First-principles data

SrCuP (P63/mmc) / LDA / ρ 5.160 g/cc / average distance from each atom to its closest neighbor 2.591 Å / length of lattice vector a 4.025 Å / c lattice constant 8.357 Å / average Sr-site bond length (12 nearest neighbors) 3.125 Å [experimental value: a = 4.146, c = 8.376 Å (X-ray diffraction)]
VWO5 (Pmn21), +2.4% biaxial strain in the (001) plane / LDA / N(E) within ~0.4 eV of E_F 0.208 states/eV per atom / spin polarisation in the vicinity of the Fermi level 55.89 % / largest local spin magnetic moment μ_spin 0.767 μB
CuAlSiSe₄ (Ama2, orthorhombic) / LDA (remark: doubtful: it includes the strain energy of another functional's geometry) / ΔH_f -0.37 eV/atom
W₂MoGeSi₅ (I4mm, tetragonal) / RPBE (remark: doubtful: it includes the strain energy of another functional's geometry) / ΔH_f -0.27 eV/atom
hafnium tantalum selenide HfTaSe₄, sheet / PBE / E_vac − E_F 4.83 eV
MnSb₂Se₄ (C2/m, monoclinic), ferromagnetic (001) planes stacked antiferromagnetically / LDA / largest local spin magnetic moment μ_spin 4.120 μB
defect chalcopyrite CdGa2Te4 (I-4), +1% biaxial strain in the (100) plane / HSE06@PBE / computed bandgap 1.74 eV
AsB₃O₆ (C2, monoclinic), +3% uniaxial deformation along [001], cell otherwise fixed / r2SCAN / computed minimum direct energy gap 5.080 eV
lead titanium tin oxide Pb₂TiSnO₆ (P4/mmm, tetragonal), P = 10 GPa / PBE / relative change in volume ΔV/V_0 -5.420 %
GeTiCSn (Pmm2, orthorhombic), constrained to the GePbCSn lattice / PBE / computed bandgap 0.00 eV
InGaPAs (P3m1, trigonal), +2.25% uniaxial deformation along [0001], cell otherwise fixed / HSE06@PBE / computed minimum direct energy gap 0.836 eV
InAlNSb (P3m1, trigonal) / AM05 (remark: doubtful) / mean Fermi speed 3.991 10⁵ m/s
MnCoNi2 (Pmmm), -2.4% uniaxial strain along [100] / AM05 / N(E) within ~0.4 eV of E_F 1.350 states/eV per atom / largest local spin magnetic moment μ_spin 2.489 μB
Ba2CaWS6 (I4/m), +1% biaxial strain in the (100) plane / PBEsol (remark: doubtful: the gap is so narrow that the bands may be inverted) / directionally averaged hole effective mass (harmonic mean) 0.336 m_0
potassium lanthanum tin oxide KLaSn₂O₆ (P4/mmm, tetragonal), -1.5% uniaxial strain parallel to [001] / PBEsol / length of lattice vector a 4.063 Å / c lattice constant 8.053 Å / ρ 6.387 g/cc / average distance from each atom to its closest neighbor 2.176 Å / minimum first-shell coordination distance d_min of La 2.677 Å / longest center-to-vertex distance in the La coordination polyhedron 2.873 Å
Ge3S2Se (Immm) / PBEsol / ρ 5.030 g/cc / average distance from each atom to its closest neighbor 2.678 Å / length of lattice vector a 3.826 Å / lattice parameter b 5.423 Å / c lattice constant 11.48 Å / average Ge-site bond length (6 nearest neighbors) 2.709 Å